DFT results

The (100) surface of ZrGeO4 in I-4m2 (5.8 Å film) was studied in DFT-PBEsol, where its E_vac − E_VBM equals 6.41 eV. Within DFT-r2SCAN, W-site Nb (Nb_W) in a sheet of WSeTe (1 in every 12 substituted) (remark: doubtful) is found to have a work function of 5.14 eV. A (010)-oriented surface of gallium aluminum nitride (GaAlN₂) in Cm, no. 8 (6.3 Å slab) was studied in DFT-PBEsol, where its E_vac − E_VBM equals 5.94 eV. Within DFT-PBEsol, HZO (HfZrO₄) in P2₁/c, no. 14 is found to have an a of 5.816 Å, a length of lattice vector b of 4.838 Å, a length of lattice vector c of 5.815 Å, a theoretical density of 7.336 g cm⁻³, an average nearest-neighbor distance of 2.085 Å and a conventional-cell β of 112.6 deg. A neutral C interstitial in 6R-CaSi2 in R-3m (24-atom cell) was studied in DFT-r2SCAN, where its maximum atomic displacement in the host lattice equals 0.643 Å. ZrSn₂GeSi₂N₈ in Pm, no. 6 was studied in DFT-PBEsol, where its average distance d_avg from Sn to the 4 nearest atoms equals 2.027 Å and its average distance d_avg from Zr to the 4 nearest atoms equals 2.048 Å. A (001)-oriented surface of FeSi-type ruthenium monosilicide in P2₁3, no. 198 (4.7 Å slab) was studied in DFT-PBEsol, where its average nearest-neighbor distance equals 2.381 Å, its film thickness (nucleus to nucleus) equals 3.010 Å and its minimum atomic pair distance r_min equals 2.378 Å. A neutral Si vacancy (site 1 of 3) in NbSi3C4 in R3m (32-atom cell, from the pure elements) was studied in DFT-PBEsol, where its energy of formation equals 5.95 eV. Within MACE-MPA-0 (machine-learned potential), neutral antisite Ga on the In sublattice (Ga_In) (site 1 of 3) in indium gallium phosphide (InGaP₂) in Pm, no. 6 (24-atom host supercell, chemical potentials taken from the elemental phases) is found to have an energy of formation of -0.33 eV. Within HSE06@PBE, Sn₃S₂Se₄ in Cm, no. 8 is found to have a computed band gap of 1.39 eV. Within PBE+D3(BJ), Au-site Cd (Cd_Au) in I-gold(I) bromide (6.25% Cd-doped) is found to have a length of lattice vector c of 9.110 Å, a mean dopant–neighbour distance over the 2 closest atoms of 2.857 Å and a volumetric strain based on volume per atom of 0.350 %. Within DFT-PBEsol, sodium indium cobalt oxide (Na₃InCo₂O₆) in C2/m, no. 12 is found to have a VRH shear modulus G of 70.85 GPa, a modulus of elasticity (Hill average) of 179.4 GPa, a highest zone-center phonon frequency of the computed cell of 561.3 cm^-1, a mixing enthalpy with respect to R3̄m NaCoO₂ and R3̄m NaInO₂ of 69.43 meV per atom, a Poisson's ratio from the Hill-averaged bulk and shear moduli of 0.266 and a longitudinal sound velocity vl (polycrystalline) of 6.467 km/s. Within DFT-PBE, a (100)-oriented surface of lanthanum titanium tantalum oxide (LaTi₂TaO₈) in I4̄m2, no. 119 (10.6 Å slab) is found to have a computed lowest direct bandgap of 2.791 eV. A thin (001)-oriented layer of lithium fluoride (LiF) (thickness ~10 Å, Na replacing the outermost Li atoms) was studied in HSE06@PBE, where its E_vac − E_VBM equals 8.19 eV. A two-dimensional crystal of 1T-hafnium disulfide (2 layers thick) was studied in PBE0@PBE, where its CBM depth below vacuum equals 4.51 eV. A neutral Zn vacancy (site 1 of 2) in MgBeZn2S4 in R3m (32-atom cell) was studied in PBEsol+D3, where its computed largest energy gap near the Fermi level equals 2.882 eV and its computed HOMO-LUMO energy gap ΔEHL equals 0.000 eV. Within DFT-r2SCAN, BeCd₄Se₂Te₃ in Cm, no. 8 is found to have a minimum atomic pair distance r_min of 2.221 Å. lithium thiogallate (LiGaS₂) in C2, no. 5 was studied in PBE+D3(BJ), where its computed band gap equals 1.44 eV. In the lab, LiGaS2 (Pna21) shows an optical gap of 4.02 eV (at 80 K, from a Tauc plot of absorption, on a single crystal). A sheet of As in Cmce (2 layers) was studied in PBE+D3(BJ), where its work function equals 4.14 eV. As measured, As (R-3m) has a work function of 3.7 eV. Within DFT (LDA), Hf₂TiSiO₈ in I4̄m2, no. 119 (remark: doubtful: it includes the strain energy of another functional's geometry) is found to have an E_f of -3.59 eV atom⁻¹. A (0001)-oriented surface of SiSn in P6₃/mmc, no. 194 (13.8 Å thick hydrogen-passivated film) was studied in HSE06@PBE, where its CBM depth below vacuum equals 3.77 eV. Within PET-OMat-S+D3(BJ) (machine-learned potential), Zn substituting for Al (site 2 of 4) in Al4Se3S in P3m1 (1 in 16) is found to have an energy of substitution of 0.81 eV. Within rSCAN, a (101)-oriented surface of bct tin in I4/mmm, no. 139 (11.0 Å slab) (remark: doubtful) is found to have an electronic density of states near the Fermi level (within about 0.2 eV) of 0.596 states/eV per atom. Ga₂TeSe in R3m, no. 160 was studied in PBE+D3 (remark: doubtful: it includes the strain energy of another functional's geometry), where its E_f equals -0.45 eV atom⁻¹.